First-principles data

compound & space group & case & theory & remark & result & measured \\
\hline
lead metaniobate & C2/m & - & PET-MAD-S 1.6 (machine-learned potential) & without LO-TO splitting & highest optical phonon frequency at Γ 788 cm⁻¹ & - \\
Ge7Si3 & R3m & - & optB86b-vdW & - & computed bandgap 0.42 eV & - \\
GaBAsSb & Cc & - & PBEsol & - & ΔHf 0.07 eV/atom & - \\
TiTaNbC3 & P-3m1 & - & r2SCAN+rVV10 & - & ΔHf -0.87 eV/atom & - \\
FeSnF6 & R-3 & - & r2SCAN+rVV10 & - & electronic density of states near the Fermi level (within about 0.2 eV) 0.637 states/eV per atom; spin polarization near EF -97.77 %; largest on-site spin moment 3.623 μB & - \\
Zr3N2 & R-3m & -2.4% strain applied along the [1-100] axis & HSEsol & - & electronic density of states near the Fermi level (within about 0.2 eV) 0.269 states/eV per atom; ΔE vs. the undeformed cell 7.488 meV/atom; uniaxial normal stress (compression negative) -7.644 GPa & - \\
CsKHfF6 & P312 & - & rev-vdW-DF2 & - & ΔHf -3.55 eV/atom & - \\
Ni5AuAg2 & Fmm2 & - & r²SCAN & - & magnetic moment per atom 0.40 μB per atom & - \\
FrInTe2 & P6_3/mmc & - & r2SCAN+SOC & - & orientationally averaged effective hole mass (harmonic average) 0.510 mₑ & - \\
LiAuGe2 & P-6m2 & - & PET-MAD-S 1.6 (machine-learned potential) & - & frequency of the lowest Γ-point optical mode (negative values denote imaginary frequencies) -46.42 cm⁻¹ & - \\
Zr4AgZn3 & P4/mmm & - & r²SCAN & - & electronic density of states near the Fermi level (within about 0.2 eV) 0.501 states/eV per atom & - \\
rock salt scandium monoselenide & Fm-3m & biaxial ε∥ = -2%, (001) plane & LDA & - & volume 18.4 A^3/atom & unstrained ScSe (Fm-3m): volume = 20.09 Å³/atom (diffraction) \\